{"compound": "Mn2InWO6", "space_group": "P1, No. 1", "method": "r2SCAN+U", "average volume per atom [Å³ per atom]": 11.8}
{"compound": "MoCrRh6", "space_group": "P-6m2", "system": "double counting: fixed, bands: r2scan, kelvin: 600", "method": "r2SCAN+DMFT at 600 K with a fixed double counting, paramagnetic", "DMFT spectral gap in the paramagnetic state [eV]": 0.0, "mass renormalisation factor within DMFT": 1.48, "Sommerfeld coefficient γ per formula unit from DMFT [mJ/(mol K²)]": 26.1, "local magnetic moment at long times in dynamical mean-field theory [μB]": 1.17, "instantaneous on-site magnetic moment m_inst (DMFT) [μB]": 2.45}
{"compound": "HfV2Co", "space_group": "Cm, No. 8", "method": "r2SCAN", "remark": "the magnetic order is undecided", "maximum atomic magnetic moment μ_max [μB]": 1.74, "magnetisation μ_0M [T]": 0.12, "magnitude of the spin polarisation P at the Fermi energy [%]": 1}
{"compound": "Cd3CoFeCr7S16", "space_group": "P6_3mc, No. 186", "method": "r2SCAN", "maximum atomic magnetic moment μ_max [μB]": 3.77, "magnetisation μ_0M [T]": 0.00, "E(lowest non-FM order) − E(FM) [meV per magnetic atom]": -67}
{"compound": "ThAgSbO", "space_group": "P4/nmm", "system": "(112) surface", "method": "r2SCAN", "surface energy [J/m²]": 0.82}
{"compound": "Ni8Pt", "space_group": "I4/mmm, No. 139", "method": "r2SCAN", "bulk elastic modulus [GPa]": 224}
{"compound": "CaMg2VO4", "space_group": "R-3m, No. 166", "method": "r2SCAN+U", "magnetization M [μB/atom]": 0.00}
{"compound": "Ti3MoN5", "space_group": "P2/m, No. 10", "method": "r2SCAN", "magnetization M [μB/atom]": 0.00}
{"compound": "CaCuSF", "space_group": "P4/nmm", "method": "r2SCAN", "crystal density [g/cm3]": 4.28, "energy relative to competing phases [meV/atom]": 3, "cohesive energy E_c [eV per atom]": 4.74}
{"compound": "FeSi2O6", "space_group": "C2/c", "method": "r2SCAN+U", "formation energy [eV per atom]": -2.46}
{"compound": "marcasite iron ditelluride", "space_group": "Pnnm, No. 58", "method": "r2SCAN", "average volume per atom [Å³ per atom]": 21.2, "experimental value": "volume = 21.44 Å³/atom (diffraction)"}
{"compound": "CoRu2S6", "space_group": "P-3, No. 147", "method": "r2SCAN+rVV10", "crystal density [g/cm3]": 5.76, "energy relative to competing phases [meV/atom]": 11, "cohesive energy E_c [eV per atom]": 4.74, "total DOS at the Fermi energy [per eV per atom]": 0.15}
{"compound": "BaHfAl", "space_group": "Pmmn", "method": "r2SCAN", "formation energy [eV per atom]": -0.26}
{"compound": "copper(I) vanadate", "space_group": "C2/c, No. 15", "method": "r2SCAN", "crystal density [g/cm3]": 5.55, "energy relative to competing phases [meV/atom]": 27, "cohesive energy E_c [eV per atom]": 4.82}
{"compound": "lithium nickel oxide", "space_group": "C2/m, No. 12", "method": "r2SCAN+U", "remark": "not an altermagnet", "maximum spin polarization of the current over all directions [%]": 0.00, "maximum altermagnetic spin splitting [eV]": 0.00, "average altermagnetic (AM) splitting of opposite-spin bands [eV]": 0.000}
{"compound": "Ca4O3", "space_group": "Pmmn, No. 59", "method": "r2SCAN", "magnetization M [μB/atom]": 0.00}
{"compound": "ZrRuO4", "space_group": "I4_1md, No. 109", "method": "HSE06", "formation energy [eV per atom]": -2.24}
{"compound": "GdGaO2", "space_group": "R-3m", "method": "r2SCAN", "formation energy [eV per atom]": -2.53}
{"compound": "alpha-nickel(II) sulfide", "space_group": "P6_3/mmc, No. 194", "method": "r2SCAN", "shear modulus of elasticity [GPa]": 51, "Young's modulus [GPa]": 133}
{"compound": "Ga3O4", "space_group": "R3m, No. 160", "method": "r2SCAN", "average volume per atom [Å³ per atom]": 11.7}
{"compound": "Hf3Ti2Co2Pd13", "space_group": "C2/m, No. 12", "method": "r2SCAN", "bulk elastic modulus [GPa]": 185}
{"compound": "La3Pt2Au3Bi", "space_group": "P-62m", "method": "PBEsol", "crystal density [g/cm3]": 12.64, "total DOS at the Fermi energy [per eV per atom]": 0.44}
{"compound": "YTi3N5", "space_group": "Cmcm", "system": "compare: mixture", "method": "BEEF-vdW against the same mixture relaxed again", "ΔE vs. competing-phase mixture (BEEF-vdW) [meV/atom]": 30}
{"compound": "Zn2HfGeW2O12", "space_group": "Pnc2, No. 30", "method": "r2SCANh", "calculated energy gap [eV]": 4.42}